Computed values

compound	method	result	lab value
ReO3-type scandium fluoride	LAK	isotropic shear modulus 44.1 GPa; orientation-averaged Young's modulus 115 GPa; ν<sub>iso</sub> 0.308; stiffness matrix element C12 19.0 GPa; stiffness matrix element C13 19.0 GPa	-
cubic Laves phase HfV<sub>2</sub>	revPBE	isotropic shear modulus 7.40 GPa; orientation-averaged Young's modulus 21.8 GPa; ν<sub>iso</sub> 0.472; stiffness matrix element C11 138 GPa; stiffness matrix element C12 124 GPa; stiffness matrix element C13 124 GPa	Poisson's ratio = 0.37 (300 K, ultrasonic), C11 = 128 GPa (Laves C15, 200 K), C12 = 102 GPa (Laves C15, 200 K)
scheelite YLF	optB86b-vdW	isotropic shear modulus 32.4 GPa; orientation-averaged Young's modulus 86.2 GPa; ν<sub>iso</sub> 0.328; stiffness matrix element C11 122 GPa; stiffness matrix element C12 54.8 GPa; stiffness matrix element C13 61.5 GPa	shear modulus = 32 GPa, Young's modulus = 75 GPa, Poisson's ratio = 0.33 (tetragonal), C11 = 121 GPa (tetragonal, single crystal, 298 K), C12 = 60.9 GPa (ultrasonic), C13 = 52.6 GPa (ultrasonic)
body-centered cubic rubidium	MS2	isotropic shear modulus 0.961 GPa; orientation-averaged Young's modulus 2.59 GPa; ν<sub>iso</sub> 0.348; stiffness matrix element C11 3.2 GPa; stiffness matrix element C12 2.7 GPa; stiffness matrix element C13 2.7 GPa	shear modulus = 0.91 GPa (bcc), Young's modulus = 2.35 GPa (bcc), Poisson's ratio = 0.3 (bcc, 298 K), C11 = 2.96 GPa (bcc), C12 = 2.44 GPa (single crystal, 298 K)